Calculations on Al1 In2 P3 (space group P3m1, trigonal) with DFT (PBE) (remark: doubtful) yield a static dielectric constant κ of 13.

Calculations on Na1 Sn3 (space group Pm-3m, cubic) (uniaxial strain ε = -2.4% along [001]) with DFT (LDA) yield a volume per atom of 25 Å^3/atom.

With DFT (LDA), we obtain for Cu1 Pd5 Sn6 (space group P-3m1, trigonal) a volume per atom of 19 Å^3/atom.

With WC, we obtain for ordered Hf0.25Zr0.75Si (space group Pm, monoclinic) (cell parameters taken from HfTi3Si4) a density of electronic states g(E) within roughly 0.2 eV on either side of the Fermi level of 0.225 states/eV per atom.

With DFT (PBE), we obtain for Cd1 Mg1 Pb1 S5 Sn2 (space group Fmm2, orthorhombic) (I4mm chemical order, 40% hetero-pairs) a density of electronic states g(E) within roughly 0.4 eV on either side of the Fermi level of 0.058 states/eV per atom.

With rev-vdW-DF2, we obtain for a 2D sheet of ordered In0.5Ga0.5Se (under an in-plane biaxial strain of -0.75%) a harmonic average of the effective mass of holes over crystal directions of 3.967 m_e.

With MACE-MPA-0+D3(BJ) (machine-learned potential), we obtain for Mg1 O3 Ti1 (space group C2/m, monoclinic) a lowest zone-centre optic mode frequency (negative when imaginary) of 124.5 1/cm.

With DFT (PBEsol), we obtain for Cd1 Mg2 Se6 Zn3 (space group P3m1, trigonal) ((11-20) plane strained biaxially by -1%) a volume per atom of 24 Å^3/atom.

With DFT (PBE), we obtain for Ge1 Mg1 N2 (space group R3m, rhombohedral) ((0001) plane strained biaxially by -1%) an E_strain of 2.508 meV per atom and a mean biaxial stress (tension positive) of -3.234 GPa.

With hybrid DFT (HSE06), we obtain for Al1 Ga1 O6 Sc2 (space group P-6m2, hexagonal) ((0001) plane strained biaxially by -2%) a theoretical lowest direct band-gap energy E_dir of 5.428 eV.

With DFT (r2SCAN), we obtain for AgCo2BiO4 (space group P4/nmm) a net magnetization of 0.0 Bohr magnetons per atom.

Calculations on Li2TaNbS6 (space group R3) with SevenNet-l3i5 (machine-learned potential) yield a lowest zone-centre optic mode frequency (negative when imaginary) of 49.57 1/cm.

Calculations on C2 Ta1 Ti1 (space group C2/m, monoclinic) (uniaxial strain ε = +2.25% along [001]) with PET-OMAD-S (machine-learned potential) yield an E_strain of 5.866 meV per atom and a σ (uniaxial, tension positive) of 8.199 GPa.

With DFT (PBE), we obtain for LiLa2RuO6 (space group P21/c) (+1.5% uniaxial strain along [010]) (remark: not the ground state) a maximum site-projected spin moment of 1.474 μB, an E_strain of 0.652 meV per atom and a σ (uniaxial, tension positive) of 1.085 GPa. When unstrained LiLa2RuO6 (P21/c) is measured, the ordered moment is 2.2 μB (for Ru, give or take 0.2, by neutron diffraction).

With DFT (PBEsol), we obtain for C1 Ge1 Si8 Sn6 (space group Cm, monoclinic) (uniaxial ε_[001] = +2.4%, ε⊥ = 0) a density of electronic states g(E) within roughly 0.4 eV on either side of the Fermi level of 0.220 states/eV per atom.

With optB88-vdW, we obtain for S1 Te1 W1 (space group R3m, rhombohedral) a theoretical lowest direct band-gap energy E_dir of 1.427 eV.

With DFT (PBE), we obtain for ordered AlSb0.5P0.5 (space group P-4m2, tetragonal) a mass density of 3.407 g/cc, an average distance from each atom to its closest neighbor of 2.494 angstrom, a unit cell dimension a of 4.140 angstrom, a lattice constant c of 5.879 angstrom and an average nearest-neighbor distance at the 4-coordinate P site of 2.445 angstrom.

With DFT (PBEsol), we obtain for ordered Sn0.75Si0.25O2 (space group C2/m, monoclinic) ((001) plane strained biaxially by +0.5%) a harmonic average of the effective mass of holes over crystal directions of 1.469 m_e, an E_strain of 0.442 meV per atom and a mean biaxial stress (tension positive) of 1.512 GPa.

Calculations on AuCs (space group Pm-3m) with DFT (PBE) yield a volume per atom of 42 Å^3/atom. When AuCs (Pm-3m) is measured, the volume is 38.71 Å³/atom (diffraction).

Calculations on Li2TaNbO6 (space group R3) (+1.2% biaxial strain in the (0001) plane) with PET-OMAD-S (machine-learned potential) yield a volume per atom of 11 Å^3/atom.

Calculations on ordered Ta0.5Nb0.5Al3 (space group Cmmm, orthorhombic) with WC (remark: without LO-TO splitting) yield a highest Γ-point phonon frequency of 402 1/cm.

With vdW-DF, we obtain for Hf2 Se6 Ta1 (space group P-3m1, trigonal) (cell parameters taken from Hf2VSe6) a density of electronic states g(E) within roughly 0.2 eV on either side of the Fermi level of 0.317 states/eV per atom.

With DFT (PBE), we obtain for Ge1 Pd1 (space group P213, cubic) (remark: doubtful: it includes the strain energy of another functional's geometry) an E_form of -0.3 eV/atom.

Calculations on Hf1 Mo1 O4 (space group P21, monoclinic) with DFT (LDA) yield a theoretical band gap Eg of 0.0 eV.